DFT results

vdW-DF-C09 predicts that inverse Heusler Ti2FeGa (space group F-43m) (-1.2% uniaxial strain along [111]) has a DOS near E$_{F}$ (about ±0.2 eV) of 1.647 states/eV per atom and an average band velocity magnitude at E$_{F}$ of 1.499 10⁵ m/s.
PBEsol gives tetragonal AuInTeSe (space group P4mm) a DOS near E$_{F}$ (about ±0.2 eV) of 0.420 states/eV per atom.
MS-B86bl gives monoclinic ZrVS$_{3}$Se (space group Pm) (ε_[010] = -0.75%, uniaxial) a DOS near E$_{F}$ (about ±0.2 eV) of 0.315 states/eV per atom, a spin polarization near the Fermi level of 75.88 % and a maximum atom-resolved spin moment of 1.307 Bohr magnetons.
MS1 gives cubic UPt$_{4}$Cu (space group F$\bar{4}$3m) (remark: doubtful: the cells may be in different spin or electronic states, so their differences needn't come from the stated change) a DOS near E$_{F}$ (about ±0.2 eV) of 0.860 states/eV per atom.
HSE06 gives Ga3Cd2 (space group R-3m) (remark: doubtful) a DOS near E$_{F}$ (about ±0.2 eV) of 0.320 states/eV per atom.
TM gives hexagonal TiCoGe (space group P$\bar{6}$2m) a DOS near E$_{F}$ (about ±0.2 eV) of 0.696 states/eV per atom, a spin polarization near the Fermi level of 16.93 % and a maximum atom-resolved spin moment of 0.312 Bohr magnetons.
PBEsol predicts that orthorhombic Lu$_{2}$ZnSi$_{2}$ (space group Immm) has a DOS near E$_{F}$ (about ±0.2 eV) of 0.590 states/eV per atom, a G$_{VRH}$ of 64.69 GPa, a Young's modulus (Voigt–Reuss–Hill average) of 159.1 GPa, an isotropic Poisson ratio (VRH) of 0.230, a polycrystalline longitudinal sound velocity of 4.643 km s⁻¹ and a transverse elastic wave velocity in the polycrystal of 2.750 km s⁻¹.
HSE06 predicts that SbGa3N2As2 (space group Cm) (at 3 GPa) has a DOS near E$_{F}$ (about ±0.2 eV) of 0.147 states/eV per atom.
GFN1-xTB (tight binding) predicts that Nb2SSe3 (space group P3m1) has a DOS near E$_{F}$ (about ±0.2 eV) of 1.524 states/eV per atom.
r2SCAN gives A15 Mo3Si (space group Pm-3n) (-4.5% uniaxial strain along [001], other dimensions held) (remark: doubtful) a DOS near E$_{F}$ (about ±0.2 eV) of 0.455 states/eV per atom.
PBEsol predicts that Co2CuIn2 (space group I4/mmm) has a DOS near E$_{F}$ (about ±0.2 eV) of 0.874 states/eV per atom, a spin polarization near the Fermi level of -63.48 % and a maximum atom-resolved spin moment of 1.497 Bohr magnetons.
LDA predicts that tetragonal Sc$_{2}$Ti$_{2}$BiSb (space group I4mm) has a DOS near E$_{F}$ (about ±0.2 eV) of 1.202 states/eV per atom.
HSEsol predicts that CsCl-type TiAu has a DOS near E$_{F}$ (about ±0.2 eV) of 0.506 states/eV per atom, a spin polarization near the Fermi level of 15.11 % and a maximum atom-resolved spin moment of 0.985 Bohr magnetons. Experiment gives TiAu (Pmma) an ordered moment of 0.15 μB (for Ti, at 2 K, by neutron diffraction, on a polycrystal).
r2SCAN predicts that SrP (space group P63/mmc) (started as NiAs type) has a DOS near E$_{F}$ (about ±0.2 eV) of 1.127 states/eV per atom, an average band velocity magnitude at E$_{F}$ of 3.132 10⁵ m/s and an energy per atom referenced to the C2/m structure of 299.0 meV atom⁻¹.
r2SCAN gives hexagonal In$_{3}$AuAl$_{3}$Ge$_{2}$ (space group P$\bar{6}$2m) (remark: doubtful) a DOS near E$_{F}$ (about ±0.2 eV) of 0.327 states/eV per atom.
r2SCAN predicts that tetragonal gallium bismuthide (space group I4/m) (under 4 GPa pressure) has a DOS near E$_{F}$ (about ±0.2 eV) of 0.439 states/eV per atom.
LDA gives rhombohedral Ta$_{2}$Mo$_{5}$ (space group R$\bar{3}$m) a DOS near E$_{F}$ (about ±0.2 eV) of 0.476 states/eV per atom.
HSE06 gives InAlTe2 (space group R-3m) a DOS near E$_{F}$ (about ±0.2 eV) of 0.133 states/eV per atom.
r2SCAN predicts that Mn2Co4SiGe (space group P4/mmm) (+1% biaxial strain in the (001) plane) has a DOS near E$_{F}$ (about ±0.2 eV) of 0.296 states/eV per atom, a spin polarization near the Fermi level of 89.45 %, a maximum atom-resolved spin moment of 3.299 Bohr magnetons, a strain energy of 1.967 meV atom⁻¹ and a mean in-plane normal stress in the tension-positive convention of 2.979 GPa.
HSE06 predicts that rock-salt tantalum carbide (space group Fm$\bar{3}$m) ((111) plane strained biaxially by -3.6%) has a DOS near E$_{F}$ (about ±0.2 eV) of 0.244 states/eV per atom, an average band velocity magnitude at E$_{F}$ of 11.94 10⁵ m/s, a strain energy of 65.77 meV atom⁻¹ and a mean in-plane normal stress in the tension-positive convention of -27.88 GPa.
WC gives hexagonal MgAu$_{2}$Ga (space group P6$_{3}$/mmc) a DOS near E$_{F}$ (about ±0.2 eV) of 0.219 states/eV per atom.
PBEsol gives orthorhombic MoRh$_{2}$Pt (space group Pmm2) (ε_[010] = +1.5%, uniaxial) a DOS near E$_{F}$ (about ±0.2 eV) of 1.059 states/eV per atom, an average band velocity magnitude at E$_{F}$ of 3.586 10⁵ m/s, a strain energy of 3.861 meV atom⁻¹ and a uniaxial stress σ (positive in tension) of 5.731 GPa.
OFR2 gives hexagonal Fe$_{4}$PtNi (space group P6/mmm) a DOS near E$_{F}$ (about ±0.2 eV) of 1.263 states/eV per atom, a spin polarization near the Fermi level of 3.34 % and a maximum atom-resolved spin moment of 2.171 Bohr magnetons.
PBEsol predicts that BaNi3 (space group R-3m) (+1.5% biaxial strain in the (0001) plane) has a DOS near E$_{F}$ (about ±0.2 eV) of 0.985 states/eV per atom, an average band velocity magnitude at E$_{F}$ of 2.602 10⁵ m/s, a strain energy of 6.494 meV atom⁻¹ and a mean in-plane normal stress in the tension-positive convention of 3.651 GPa.
r2SCAN gives hexagonal aluminum diboride (space group P6/mmm) (under uniaxial strain of +3% in the [11$\bar{2}$0] direction, other dimensions fixed) a DOS near E$_{F}$ (about ±0.2 eV) of 0.116 states/eV per atom, a strain energy of 13.68 meV atom⁻¹ and a uniaxial stress σ (positive in tension) of 16.77 GPa.
r2SCAN predicts that tetragonal Lu$_{2}$FeGaC (space group P4/mmm) has a DOS near E$_{F}$ (about ±0.2 eV) of 0.577 states/eV per atom.
HISS gives Co5In2Ni (space group R3m) (+1% biaxial strain in the (10-10) plane) (remark: doubtful: the cells may be in different spin or electronic states, so their differences needn't come from the stated change) a DOS near E$_{F}$ (about ±0.2 eV) of 0.147 states/eV per atom, a spin polarization near the Fermi level of 21.65 % and a maximum atom-resolved spin moment of 2.364 Bohr magnetons.
PBEsol predicts that hexagonal Ti$_{5}$AlC$_{2}$ (space group P$\bar{6}$m2) has a DOS near E$_{F}$ (about ±0.2 eV) of 0.456 states/eV per atom.
LDA predicts that monoclinic PdCu$_{4}$Ag$_{2}$In$_{2}$ (space group C2/m) has a DOS near E$_{F}$ (about ±0.2 eV) of 0.336 states/eV per atom.
SOGGA gives Nb5Mo3 (space group P4/mmm) (-1.6% uniaxial strain along [001]) a DOS near E$_{F}$ (about ±0.2 eV) of 0.771 states/eV per atom, a strain energy of 4.321 meV atom⁻¹ and a uniaxial stress σ (positive in tension) of -5.027 GPa.
PBEsol predicts that rhombohedral HfZn$_{3}$Ga$_{3}$ (space group R$\bar{3}$m) ((0001)-plane biaxial strain: -1.5%, cell clamped out of plane) has a DOS near E$_{F}$ (about ±0.2 eV) of 0.262 states/eV per atom, a strain energy of 6.337 meV atom⁻¹ and a mean in-plane normal stress in the tension-positive convention of -4.075 GPa.
LDA predicts that rhombohedral Pt$_{2}$NiSi$_{3}$ (space group R3m) ((11$\bar{2}$0) plane strained biaxially by -1%) has a DOS near E$_{F}$ (about ±0.2 eV) of 0.396 states/eV per atom.